Computed values

HSE06 gives LaYCu₂O₄ (space group P3̄m1) a calculated widest band gap in the vicinity of the Fermi level of 3.893 eV and a calculated energy of the lowest unoccupied state relative to the highest occupied state of 3.893 eV. TM gives GeNO₂ (space group Pm) a calculated widest band gap in the vicinity of the Fermi level of 3.265 eV and a calculated energy of the lowest unoccupied state relative to the highest occupied state of 3.265 eV. HSE06+D3(BJ) predicts that In₃Ga₃SeTe₅ (space group Cm) has a calculated widest band gap in the vicinity of the Fermi level of 1.294 eV and a calculated energy of the lowest unoccupied state relative to the highest occupied state of 1.294 eV. evGW@r2SCAN predicts that an I substitutional on Cl (site 1 of 3) in CsCaMnCl₆ (space group C2) (on 1 of 18 sublattice sites) (remark: doubtful) has a calculated widest band gap in the vicinity of the Fermi level of 4.081 eV. DD-r2SCANH predicts that Sc substituting for In in InGaZnO4 (space group R3m) (1 in 4) has a calculated widest band gap in the vicinity of the Fermi level of 4.048 eV and a calculated energy of the lowest unoccupied state relative to the highest occupied state of 4.048 eV. Experiment gives undoped InGaZnO4 (R-3m) a band gap of 3.5 eV (single crystal). PBE0 predicts that Te substituting for I in HfBr2I2 (space group P-1) (1 in 12) (remark: doubtful) has a calculated widest band gap in the vicinity of the Fermi level of 2.123 eV. PBE0 predicts that thortveitite-type Sc2Ge2O7 (space group C2/m) has a calculated widest band gap in the vicinity of the Fermi level of 7.080 eV and a calculated energy of the lowest unoccupied state relative to the highest occupied state of 7.080 eV. HSE06 predicts that a neutral O vacancy (3-fold site) in CuTi2O5 (space group C2/c) (32-atom cell) (remark: doubtful: the result may owe much to the strain of another method's geometry) has a calculated widest band gap in the vicinity of the Fermi level of 0.825 eV and a calculated energy of the lowest unoccupied state relative to the highest occupied state of 0.825 eV. HSE06 gives a neutral vacant Se site (4-fold site) in germanium(II) selenide (space group Cm) (periodic cell with 30 atoms) a calculated widest band gap in the vicinity of the Fermi level of 0.813 eV and a calculated energy of the lowest unoccupied state relative to the highest occupied state of 0.813 eV. Experimentally, undoped GeSe (Pnma) has a band gap of 1.0 eV (single crystal, optical absorption). DSH predicts that a neutral vacant O site (site 1 of 7) in CaCrP₂O₇ (space group P1̄) (periodic cell with 44 atoms) (remark: not the ground state) has a calculated widest band gap in the vicinity of the Fermi level of 6.545 eV, a calculated energy of the lowest unoccupied state relative to the highest occupied state of 6.545 eV, a net spin magnetic moment per cell of 16 Bohr magnetons and a largest atomic spin magnetic moment of 3.403 Bohr magnetons. WC gives a neutral In self-interstitial in In₂GaAl₃P₆ (space group Pm) (periodic cell with 24 atoms) a calculated widest band gap in the vicinity of the Fermi level of 0.362 eV and a calculated energy of the lowest unoccupied state relative to the highest occupied state of 0.000 eV. DD-r2SCANH gives a neutral F self-interstitial in Rb₂CrF₅ (space group P4/mmm) (periodic cell with 32 atoms) a calculated widest band gap in the vicinity of the Fermi level of 6.609 eV, a calculated energy of the lowest unoccupied state relative to the highest occupied state of 3.554 eV, a net spin magnetic moment per cell of 1 Bohr magnetons and a largest atomic spin magnetic moment of 2.572 Bohr magnetons. HSE06 predicts that ordered Cd₀.₅Hg₀.₂₅Zn₀.₂₅Te (space group P4̄2m) has a calculated widest band gap in the vicinity of the Fermi level of 1.141 eV and a calculated energy of the lowest unoccupied state relative to the highest occupied state of 1.141 eV. HSE06 predicts that a Si substitutional on In in ordered YSc₁.₅In₀.₅N₃ (space group Pmmm) (on 1 of 4 sublattice sites) has a calculated widest band gap in the vicinity of the Fermi level of 1.567 eV and a calculated energy of the lowest unoccupied state relative to the highest occupied state of 0.000 eV. CAM-B3LYP predicts that I substituting for Br (site 1 of 2) in KSr2InBr6 (space group R3) (1 in 18) has a calculated widest band gap in the vicinity of the Fermi level of 7.128 eV and a calculated energy of the lowest unoccupied state relative to the highest occupied state of 7.128 eV. HSE06 gives wurtzite carborundum a calculated widest band gap in the vicinity of the Fermi level of 3.163 eV and a calculated energy of the lowest unoccupied state relative to the highest occupied state of 3.163 eV. In the lab, SiC (P63mc) shows a band gap of 3.3 eV (2H, 298 K, indirect, approximate). HSE06 predicts that a Cd substitutional on Ge in chalcopyrite zinc germanium diphosphide (space group I4̄2d) (on 1 of 8 sublattice sites) has a calculated widest band gap in the vicinity of the Fermi level of 1.465 eV and a calculated energy of the lowest unoccupied state relative to the highest occupied state of 0.000 eV. Measurements on undoped ZnGeP2 (I-42d) find a band gap of 2.05 eV (experimental pseudodirect gap quoted from Landolt-Börnstein). LDA gives MgGaAlO₄ (space group C2/m) a calculated widest band gap in the vicinity of the Fermi level of 3.792 eV and a calculated energy of the lowest unoccupied state relative to the highest occupied state of 3.792 eV. HSE06 predicts that CdSiPAs (space group Cc) has a calculated widest band gap in the vicinity of the Fermi level of 1.834 eV and a calculated energy of the lowest unoccupied state relative to the highest occupied state of 1.834 eV. HSE06 gives a Si substitutional on As in AsP₃ (space group R3) (on 1 of 18 sublattice sites) a calculated widest band gap in the vicinity of the Fermi level of 1.308 eV and a calculated energy of the lowest unoccupied state relative to the highest occupied state of 0.000 eV. HSE06 predicts that Cd₃Zn₁₄AuSe₁₂Te₆ (space group Cm) has a calculated widest band gap in the vicinity of the Fermi level of 1.342 eV and a calculated energy of the lowest unoccupied state relative to the highest occupied state of 0.000 eV. PBEsol+U predicts that an In substitutional on Zn in Ba₂ZnNAs (space group P2₁/m) (on 1 of 8 sublattice sites) has a calculated widest band gap in the vicinity of the Fermi level of 0.565 eV and a calculated energy of the lowest unoccupied state relative to the highest occupied state of 0.000 eV. DD-r2SCANH predicts that a neutral Cs vacancy in CsK3Cu2P2 (space group Pm) (32-atom cell) has a calculated widest band gap in the vicinity of the Fermi level of 1.461 eV, a calculated energy of the lowest unoccupied state relative to the highest occupied state of 0.248 eV, a net spin magnetic moment per cell of 1 Bohr magnetons and a largest atomic spin magnetic moment of 0.159 Bohr magnetons. DD-RSH-CAM predicts that H₄MnO₂Br₂ (space group C2/m) (remark: not the ground state) has a calculated widest band gap in the vicinity of the Fermi level of 6.277 eV, a calculated energy of the lowest unoccupied state relative to the highest occupied state of 6.277 eV and a largest atomic spin magnetic moment of 4.507 Bohr magnetons.